Cd2S2SeSn (P3m1), constrained to the Pb2SnS2Se lattice by HSE06 (remark: doubtful: a control may not isolate what it is meant to, or may not be quite as described) → calculated minimum direct band gap 0.953 eV
KMg4Sb3 (R-3m), +3% biaxial strain in the (0001) plane, other dimensions held by WC → calculated minimum direct band gap 0.412 eV
tetradymite-type Sb2SeTe2 (R-3m) by HSE06+D3(BJ) (remark: doubtful: the gap is so narrow that the bands may be crossed or inverted) → calculated minimum direct band gap 0.054 eV; vs measured: band gap 0.34 eV (296 K, optical transmission)
GeNa2PbSe4 (Cm), +2.25% equibiaxial strain in (010) by LC-ωPBE → calculated minimum direct band gap 6.791 eV
bismuth tellurobromide (BiTeBr) (P21/m) by DD-r²SCANH+SOC → calculated minimum direct band gap 1.466 eV; vs measured: BiTeBr (P3m1): smallest direct gap 0.5 eV (295 K, absorption edge)
chalcopyrite lithium thioindate by HSE06 → calculated minimum direct band gap 3.296 eV, hole conductivity effective mass (directional harmonic mean) 0.723 mₑ; vs measured: LiInS2 (orthorhombic, Pna21): band gap 3.57 eV (direct)
GePb3Se4 (P4/mmm) by MS-B86bl → calculated minimum direct band gap 0.276 eV
AgF2Na (P21/m), uniaxial strain ∥ [100]: +2% by DD-RSH-CAM → calculated minimum direct band gap 6.152 eV
ClO6PtRb (P312) by optB88-vdW → calculated minimum direct band gap 0.985 eV
AgK3O2Rb2Te (Pmm2), +1% equibiaxial strain in (100) by HSE06 → calculated minimum direct band gap 2.606 eV
AgLiMgO2 (C2/m), constrained to the KLiMgO2 lattice by HSE06 → calculated minimum direct band gap 1.450 eV
Cl3F (Cmc21) by sX-LDA → calculated minimum direct band gap 4.259 eV